Simulation summary

| compound | symmetry | case | experimental value | method | remark | result |
|---|---|---|---|---|---|---|
| Ta₅NbN₆ | No. 8 | neutral Ta vacancy (V(Ta)) (site 3 of 4), 24-atom cell | - | PBEsol | - | avg. 1NN radial relaxation around the defect (+ outward, − inward) 0.104 angstrom; largest atomic shift in the host crystal 0.162 angstrom |
| Mg5ZnO6 | C2/m | - | - | PBE | doubtful: it includes the strain energy of another functional's geometry | enthalpy of formation -2.43 eV/atom |
| Rb₂PdAgF₆ | No. 139 | - | - | PBEsol | - | enthalpy of formation -1.88 eV/atom |
| monoclinic ZrO₂ | No. 14 | (001) slab, 5.3 Å film | - | PBE | - | ionization potential (IP) 7.03 eV |
| Ge₂N₂O | No. 36 | (010) slab, 11.6 Å film | - | LDA | - | calculated band gap Eg 1.90 eV |
| InGaAlP₃ | No. 156 | - | - | PBE | - | stiffness matrix element C13 36.23 GPa; stiffness matrix element C33 148.3 GPa; stiffness matrix element C44 36.70 GPa |
| GaAlO₃ | No. 155 | - | GaAlO3 (alloy, R-3c): band gap = 6.45 eV (film, XPS energy-loss onset) | PBE | - | calculated band gap Eg 4.08 eV |
| In₂PSb | No. 160 | - | - | r²SCAN | - | DOS within ~0.2 eV of EF 0.022 states/eV per atom |
| MnTiAsSb | No. 156 | - | - | MACE-MPA-0 (machine-learned potential) | - | bulk modulus B0 67 GPa |
| Ti₂Co₂NiSi₄ | No. 156 | (112̄0) slab, 7.5 Å film | - | SevenNet-l3i5 (machine-learned potential) | - | E_surf 1.63 J/m2 |
| CaMgGe4O10 | P1 | - | - | r²SCAN | - | electron effective mass 0.35 m₀ |
| SnGeF₄ | No. 4 | - | - | rVV10 | - | calculated band gap Eg 3.69 eV |